Calculated properties

Ge$_2$SiC (Pmm2), -1.5% biaxial strain parallel to (001); DFT (r2SCAN) (remark: doubtful: the k-mesh, or the interpolation on it, may be too coarse); energy relative to the unstrained cell 4.848 meV/atom; mean in-plane stress, positive in tension -3.171 GPa
BaCa$_3$Pd (Pm$\bar{3}$m); DFT (r2SCAN); volume 38.9 Å³ per atom
Nb$_6$MoSn (Pm$\bar{3}$); hybrid DFT (HSE06); volume 17.9 Å³ per atom
NaCuSe (P6$_3$/mmc); PET-OMat-S (machine-learned potential); elastic constant C44 10.94 GPa; Poisson's ratio (Hill average) 0.277; longitudinal speed of sound in a polycrystal 3.780 km/s; transverse speed of sound in a polycrystal 2.099 km/s; elastic Debye temperature 254.2 K
ordered Cs$_{0.75}$Rb$_{0.25}$AsH (P1), at p = 2 GPa; DFT (LDA); volume 22.5 Å³ per atom
Mg$_3$Zr (P$\bar{6}$m2); DFT (r2SCAN); volume 22.3 Å³ per atom
tungsten(IV) sulfide (WS$_2$) (R$\bar{3}$m); DFT (LDA); volume 16.6 Å³ per atom; vs lab value: WS2 (R3m): volume = 17.74 Å³/atom (diffraction)
Ba$_3$SSe$_2$ (P$\bar{3}$m1), in the Pb$_3$SSe$_2$ lattice; GW (G₀W₀@HSE06); calculated band gap 3.01 eV
TiMoSi$_2$C$_4$ (P3m1), at p = 8 GPa; DFT-PBEsol; lowest optical phonon at the zone centre (negative if imaginary) 78.79 cm⁻¹
ScTiS (P4/nmm); DFT (r2SCAN); formation energy -1.38 eV per atom
ordered Mg$_{0.2}$Cd$_{0.8}$Se$_{0.2}$Te$_{0.8}$ (Imm2); r2SCAN0; calculated smallest direct gap 2.572 eV
scandium(III) iodide (ScI$_3$) (R$\bar{3}$), -3% biaxial strain parallel to (0001); DFT (LDA); volume 33.2 Å³ per atom
B$_3$PAsSb (Imm2), at p = 9 GPa; DFT (r2SCAN) (remark: without LO-TO splitting); highest zone-center phonon 776 cm⁻¹
ordered InP$_{0.25}$As$_{0.25}$Sb$_{0.5}$ (Pmm2), -0.5% biaxial strain parallel to (001); optPBE-vdW; volume 32.4 Å³ per atom
kesterite copper zinc tin selenide, shear strain of +4.5% between the [110] and [001] directions; HISS; calculated smallest direct gap 1.331 eV; energy relative to the unstrained cell 5.857 meV/atom; shear stress 1.800 GPa; vs lab value: unstrained Cu2ZnSnSe4 (kesterite, I-4): band gap = 1.0 eV (approximate value)
strontium hexafluorozirconate (SrZrF$_6$) (Cmme); DFT-PBEsol (remark: without LO-TO splitting); highest zone-center phonon 565 cm⁻¹